Simulation summary

crystal	space group	case	measured	functional	remark	result
Mg1 O8 Sn6 Zn1	-	nanosheet, under an in-plane biaxial strain of +4%	-	WC	doubtful	electron affinity 2.4 eV
rhombohedral Sb3 Sc1 Se1 Te2	R3m, #160	same cell size and shape as ScTe2Bi3Se	-	PBE+D3(BJ)	-	density of states within about 0.2 eV of the Fermi level 0.585 states/eV per atom
orthorhombic Ag2SO4	Fddd, #70	-	-	DFT (PBE)	-	mean electron mass 0.48 electron masses
IrCo3Si4	R3	+1% uniaxial strain along [0001]	-	SevenNet-0 (machine-learned potential)	-	volume 12 Å³ per atom
TiW3C2	P63/mmc	-	-	BLYP	doubtful: it includes the strain energy of another functional's geometry	energy of formation 0.1 eV per atom
orthorhombic Lu1 O4 Ta1	Cmmm, #65	-	-	MACE-MPA-0 (machine-learned potential)	-	energy of formation -3.4 eV per atom
zinc blende InAs	-	ε_biax = +2.4% in the (111) plane	unstrained InAs (F-43m): volume 27.79 Å³/atom (diffraction)	DFT (PBEsol)	-	volume 29 Å³ per atom
monoclinic C5 Ta4 Zr1	C2/m, #12	ε_biax = -1.2% in the (001) plane	-	DFT (PBE)	-	longest distance from Zr to its first shell of neighbours 2.302 Å; strain normal to the (001) plane 0.635 %
GeSnCl4	-	sheet, on the lattice of CdSnCl4	-	HSE03	-	ionization potential 7.3 eV
VFeCoGe	F-43m	-1.5% uniaxial strain along [111]	-	DFT (PBE)	-	lattice constant a 5.749 Å; density 8.335 g/cm³; mean distance to the nearest neighbour 2.449 Å; shortest distance from Ge to its first shell of neighbours 2.455 Å; longest distance from Ge to its first shell of neighbours 2.501 Å; mean transverse strain 0.428 %
monoclinic Pb1 S2 Zn1	Cm, #8	ε_biax = +1.5% in the (010) plane, all other strains zero	-	DFT-LDA	-	mean electron mass 0.20 electron masses
monoclinic Cd4 Hg1 Te6 Zn1	Cm, #8	P = 4 GPa	-	DFT (PBE)	-	computed smallest direct gap 0.593 eV